* C14 ZrAl2: OFR2 a 5.263 Å, unit-cell parameter c 8.701 Å [lab value: a = 5.282, c = 8.748 Å (Zn2Mg type)]
* rock salt KI: DFT-PBE longitudinal sound velocity 2.47 km s⁻¹, transverse sound velocity v_t 1.38 km s⁻¹, Θ_D 124 K [lab value: longitudinal speed of sound 2.496 km/s (NaCl structure, polycrystal, derived from elastic constants and density, VRH average), transverse speed of sound 1.387 km/s (rock salt, single crystal, 298 K, Hill average of single-crystal constants, ultrasonic pulse), Debye temperature 132 K (cubic)]
* Cs2MgSn3Se8 in P212121: B3LYP (remark: it relaxed far from the starting structure) computed energy band gap 2.73 eV [lab value: band gap 1.92 eV (orthorhombic)]
* CsCl-type CsI: BLYP (remark: of the electrons alone, at long wavelengths) index of refraction 1.72, birefringence δ 0.000 [lab value: refractive index 1.74]
* Cu1 Mg2 in Fddd, orthorhombic: revPBE+D3 a 5.119 Å, lattice constant b 8.781 Å, unit-cell parameter c 17.860 Å [lab value: a = 9.07 Å (oF48, on the paper's own axes)]
* Ca3Cr2Si3O12 in Ia-3d: MS2 a 12.001 Å [lab value: a = 11.999 Å (garnet, 299 K, X-ray diffraction)]
* alpha-Mg2SiO4, structure relaxed at the r²SCAN level: PBE0 computed energy band gap 7.44 eV [lab value: band gap 8.4 eV (forsterite, single crystal)]
* Ba2 In2 Se5 in Pbca, orthorhombic: PBE+D3 E_form -1.28 eV atom⁻¹
* hexagonal Laves phase LaOs2: DFT-PBEsol mean atomic volume 18.7 Å3/atom [lab value: LaOs2 (Fd-3m): volume 19.29 Å³/atom (diffraction)]
* rutile FeF2 in P42/mnm: PBE+U (remark: in its own antiferromagnetic order) total magnetic moment per atom 0.00 Bohr magnetons per atom [lab value: FeF2 (amorphous): saturation moment per atom 1.3 μB (film, approximate; saturated at high field, below 21 K, magnetization)]
* full-Heusler Ru2MnSi: RPBE mean atomic volume 13.1 Å3/atom
* Eu1 K1 P1 Se4 in P2_1/m, monoclinic: HSE06+D3 E_form -1.16 eV atom⁻¹
* Ge1 P4 Rb4 S12 in C2/c, monoclinic: HSEsol computed smallest direct gap 3.31 eV
* α-V2C: r2SCAN+D4 E_form -0.58 eV atom⁻¹ [lab value: V2C (phase not stated): formation enthalpy -147.4 kJ/mol]
* Ba2 Cu1 O6 Te1 in C2/m, monoclinic: r2SCAN+D3 (remark: in its own antiferromagnetic order) total magnetic moment per atom 0.00 Bohr magnetons per atom
* B5 Ba1 K1 O9 in P2_1/c, monoclinic, structure relaxed at the r²SCAN level: DD-RSH-CAM with spin-orbit coupling computed smallest direct gap 9.50 eV
* cubic CoO in Fm-3m, cubic: MS2 (remark: in its own antiferromagnetic order) total magnetic moment per atom 0.00 Bohr magnetons per atom
* In2 Li2 Se6 Si1 in Cc, monoclinic: DFT-r2SCAN mean atomic volume 25.9 Å3/atom [lab value: volume 25.07 Å³/atom (296 K, diffraction)]
* Na1 P2 S6 Yb1 in P-1, triclinic: PBE0 a 6.939 Å, lattice constant b 7.105 Å, unit-cell parameter c 9.174 Å, unit cell angle ∠(b, c) 86.69 °, interaxial angle β 88.04 °, γ 88.06 °
* BGO (Bi4Ge3O12): r2SCAN+rVV10 bulk modulus K 64 GPa
* Al14 Ca12 O33 in I-4, tetragonal: MS2 (remark: without LO-TO splitting) highest Γ-point phonon frequency 932 cm⁻¹
* cubic double perovskite Ba2ZnWO6: BEEF-vdW computed energy band gap 3.09 eV
* Nb in Im-3m: r2SCAN0 a 3.299 Å [lab value: a = 3.3 Å (293 K, X-ray diffraction)]
* Tl2Ba2CaCu2O8 in I4/mmm: BLYP computed energy band gap 0.00 eV